Computed values

With revTPSS, we obtain for Ga3NPAs in P3m1 (remark: doubtful: it includes the strain energy of another functional's geometry) a formation energy of -0.14 eV per atom.
With DFT (PBEsol), we obtain for Mg₇Li in P6̄m2, no. 187 a lowest optical phonon frequency at Γ (imaginary shown as negative) of 101.7 cm-1.
Calculations on Ni₂CoMn in Pmmm, no. 47 (under biaxial strain of +1.5% in the (010) plane) with DFT (PBEsol) yield a volume of 10.8 Å³/atom.
With rVV10, we obtain for wurtzite gallium(III) phosphide in P6₃mc, no. 186 (-1.2% uniaxial strain parallel to [112̄0]) a volume of 21.0 Å³/atom. In the lab, unstrained GaP (F-43m) shows a volume of 20.24 Å³/atom (diffraction).
With PBE+D3(BJ), we obtain for Bi₂Se₃ (bismuth(III) selenide) in Pnma, no. 62 (under biaxial strain of -1.5% in the (010) plane) a mh* (harmonic average over directions) of 0.368 m0, an E(ε) − E(0) of 2.746 meV atom⁻¹ and a mean biaxial stress (tension positive) of -1.027 GPa. Measurements on unstrained Bi2Se3 (R-3m) find a hole mass of 0.12 m_e.
Calculations on Y3In5N8 in Cmm2 with DFT-LDA yield a length of lattice vector a of 6.646 angstrom, a lattice constant b of 9.459 angstrom, a c of 6.545 angstrom, a crystal density of 7.692 g/cm^3, an average nearest-neighbor distance of 2.307 angstrom and a shortest N nearest-neighbour distance of 2.252 angstrom.
With PBE+D3(BJ), we obtain for 3R-molybdenum disulphide (under biaxial strain of +0.75% in the (0001) plane) a volume of 17.4 Å³/atom. Experimentally, unstrained MoS2 (R3m) has a volume of 17.61 Å³/atom (diffraction).
With DFT (PBE), we obtain for Zn2SSe in P-4m2 (-0.75% biaxial strain in the (110) plane) an electron effective mass m* of 0.13 m0.
With rev-vdW-DF2, we obtain for ordered WVSe₀.₅Te₃.₅ in Pm, no. 6 a volume of 24.2 Å³/atom.
With SevenNet-l3i5 (machine-learned potential), we obtain for Pb₃MgNb₂O₉ (PMN) in P3̄m1, no. 164 a volume of 13.8 Å³/atom.
With DFT (PBEsol), we obtain for ordered Li₄Si₀.₅Ge₀.₅O₄ in Amm2, no. 38 (+1.6% uniaxial strain parallel to [010]) an electron effective mass m* of 0.63 m0.
With HSE06@PBE, we obtain for ordered GaAl₀.₅In₀.₅O₃ in R3, no. 146 a theoretical lowest direct bandgap of 4.097 eV.
With DFT (PBE), we obtain for CdMgSi in I4̄m2, no. 119 a near-Fermi-level density of states (DOS, window half-width ≈ 0.2 eV) of 0.473 states/eV per atom and a mean carrier speed at the Fermi energy of 6.990 10⁵ m/s.
Calculations on NiPtFeMn in Pmmm, no. 47 with WC yield a magnetic moment of 1.76 μB/atom.
Calculations on alpha-VSO₅ (in the ferromagnetic phase) with DFT (PBEsol) yield a maximum local spin moment of 0.991 Bohr magnetons.
With DFT (PBE), we obtain for a sheet of CoBr2 (+3% biaxial strain in its plane) an electron affinity (EA) of 5.69 eV.
With DFT (PBE), we obtain for NbHfSi₂O₈ in P2, no. 3 (uniaxial strain ∥ [100]: -3.6%, transverse dimensions constant) (remark: doubtful) an E(ε) − E(0) of 10.31 meV atom⁻¹.
Calculations on H₂SeO₃ in P1, no. 1 (at 4 GPa) with PBEsol+D3(BJ) yield an electron effective mass m* of 0.84 m0.
With DFT (PBEsol), we obtain for Cu₈Ag₆PtNi in Pm, no. 6 (under biaxial strain of -2.4% in the (010) plane) (remark: doubtful) an E(ε) − E(0) of 10.24 meV atom⁻¹.
With PBE+D3(BJ), we obtain for Sb₂Te₃ (antimony(III) telluride) in Pnma, no. 62 a longest Te–X distance (X = first-shell neighbor) of 3.275 angstrom.
Calculations on Al₂GaPAs₂ in I4̄m2, no. 119 (+3% biaxial (001) strain at constant perpendicular cell length) with GW (G0W0 from PBE) yield a theoretical electronic band gap of 1.65 eV.
Calculations on a sheet of NaBiCl4 with PET-OMat-S (machine-learned potential) (remark: without LO-TO splitting) yield an ω_max(Γ) of 236 cm-1.
Calculations on Ti₂HfBa₃O₉ in Cmm2, no. 35 with DFT (PBE) yield a mh* (harmonic average over directions) of 1.195 m0.
Calculations on cubic perovskite SrNbO3 in Pm-3m with SevenNet-l3i5 (machine-learned potential) yield a volume of 13.7 Å³/atom. Experiment gives SrNbO3 (Pnma) a volume of 13.07 Å³/atom (diffraction).